Within r2SCAN+rVV10, Ba$_{4}$Fe$_{2}$Te$_{5}$I$_{4}$ (I4/m, no. 87) is found to have an average volume per atom of 37.3 Å3/atom.

Cs2AgSbCl6 (P4/mmm) was studied in r2SCAN+rVV10, where its average volume per atom equals 30.1 Å3/atom. When Cs2AgSbCl6 (Fm-3m) is measured, the volume is 30.32 Å³/atom (213 K, diffraction).

Within DFT (r2SCAN), praseodymium oxyselenide (P-3m1, no. 164) is found to have an average volume per atom of 20.1 Å3/atom. As measured, it has a volume of 19.66 Å³/atom (diffraction).

Within r2SCAN+D4, arsenic(V) fluoride (Pmmn, no. 59) is found to have an average volume per atom of 14.2 Å3/atom. In the lab, AsF5 (P63/mmc) shows a volume of 15.42 Å³/atom (diffraction).

Within DFT (r2SCAN), La3FeN5 (I4/mcm) is found to have an average volume per atom of 14.7 Å3/atom.

Within DFT (r2SCAN), Ru3B2 (P63/mmc) is found to have an average volume per atom of 10.9 Å3/atom.

Within DFT-PBE, Cs$_{2}$LuCl$_{5}$ (Fddd, no. 70) is found to have an average volume per atom of 43.9 Å3/atom.

Within DFT (r2SCAN), Ni$_{2}$Zn$_{2}$Ge (I4/mmm, no. 139) is found to have an average volume per atom of 12.3 Å3/atom.

Within DFT-PBE, NiAs-type TiSb (P63/mmc) is found to have an average volume per atom of 22.2 Å3/atom. Experiment gives it a volume of 22.91 Å³/atom (diffraction).

Within r2SCAN+rVV10, Na4MoFe2As4 (I-42m) is found to have an average volume per atom of 20.5 Å3/atom.

RbNa3SnO3 (C2) was studied in DFT (r2SCAN), where its average volume per atom equals 20.8 Å3/atom.

Within DFT-PBE, KWF$_{7}$ (R3m, no. 160) is found to have an average volume per atom of 27.6 Å3/atom.

Within DFT (r2SCAN), K2COS2·2H2O (P1) is found to have an average volume per atom of 15.3 Å3/atom.

Within DFT-PBE, Ni₂MnTiSb₂ (I4̄2d, No. 122) is found to have an average volume per atom of 17.5 Å3/atom.

Cr$_{2}$TiVO$_{8}$ (Imm2, no. 44) was studied in r2SCAN+U, where its average volume per atom equals 9.9 Å3/atom.

Within DFT (r2SCAN), BeInAlTe4 (I-4) is found to have an average volume per atom of 30.8 Å3/atom.

Within DFT-PBE, Ca$_{6}$LaCu$_{3}$ (P6$_{3}$mc, no. 186) is found to have an average volume per atom of 31.0 Å3/atom.

Within DFT-PBE, Sc3Al (Pm-3m) is found to have an average volume per atom of 21.7 Å3/atom.

Within r2SCAN+U, Sr3Co3O8 (P-3) is found to have an average volume per atom of 13.5 Å3/atom.

Within DFT (r2SCAN), Sr$_{3}$Pt$_{17}$Au$_{5}$ (R3m, no. 160) is found to have an average volume per atom of 18.6 Å3/atom.

Within DFT (r2SCAN), Rh$_{3}$CuBe$_{2}$ (P4/mmm, no. 123) is found to have an average volume per atom of 11.3 Å3/atom.

Within DFT (r2SCAN), YB$_{8}$ (R-3m, no. 166) is found to have an average volume per atom of 8.1 Å3/atom.

Within DFT-PBE, U$_{2}$ReH$_{6}$ (Fm-3m, no. 225) is found to have an average volume per atom of 10.5 Å3/atom.

PdPtI4 (R32) was studied in HSE06+D3, where its average volume per atom equals 34.4 Å3/atom.